Computed values

C$_{2}$SiZr (space group #186) was studied in SCAN, where its atomic volume equals 13.3 Å3/atom.
Within GGA-PBEsol, gamma-P3N5 (space group Imm2) is found to have a theoretical band gap of 2.54 eV. As measured, P3N5 (amorphous) has an optical gap of 5.1 eV (film, approximate value).
Within PET-OMat-S (machine-learned potential), Co$_{2}$FePt$_{4}$ (space group #166) is found to have a lowest optical phonon frequency at Γ (imaginary shown as negative) of 38.74 cm^-1.
Within r²SCAN, Bi$_{4}$Se$_{3}$ (space group #166) is found to have an atomic volume of 31.7 Å3/atom. Experimentally, Bi4Se3 (R-3m) has a volume of 30.08 Å³/atom (diffraction).
A 2D form of S$_{2}$Zr (+1.5% uniaxial strain along a shortest lattice vector, other dimensions held) was studied in GGA-PBE, where its lowest optical phonon frequency at Γ (imaginary shown as negative) equals 139.9 cm^-1.
GeMo$_{2}$Si$_{7}$Ta$_{2}$ (space group #99) was studied in PET-MAD-S 1.6 (machine-learned potential), where its B$_{0}$ equals 172 GPa.
Within r²SCAN, Al$_{4}$AsSb$_{3}$ (space group #38) is found to have a mass density of 4.091 g/cm^3, a mean NN distance of 2.577 Å, a length of lattice vector a of 4.285 Å, a unit-cell edge length b of 8.572 Å, a cell parameter along the c axis of 12.11 Å and an average distance from the Al site to its 4 nearest neighbors of 2.625 Å.
Within PBE+D3(BJ), GaNPSb (space group #6) is found to have a theoretical band gap of 0.00 eV.
Within MACE-MPA-0+D3(BJ) (machine-learned potential), cuprite Cu$_{2}$O (-0.75% uniaxial strain along [001]) is found to have a lowest optical phonon frequency at Γ (imaginary shown as negative) of 48.87 cm^-1.
A 2D form of MoReSe$_{4}$ (on the lattice of MoReS4) was studied in GGA-PBEsol, where its density of electronic states g(E) within roughly 0.2 eV on either side of the Fermi level equals 0.371 states/eV per atom.
PbSeTeZn (space group #69) was studied in PET-OMat-S (machine-learned potential), where its formation energy equals -0.09 eV/atom.
Within GGA-PBE, CsK$_{5}$S$_{6}$ (space group #38) (remark: without LO-TO splitting) is found to have a top zone-centre optical mode of 456 cm^-1.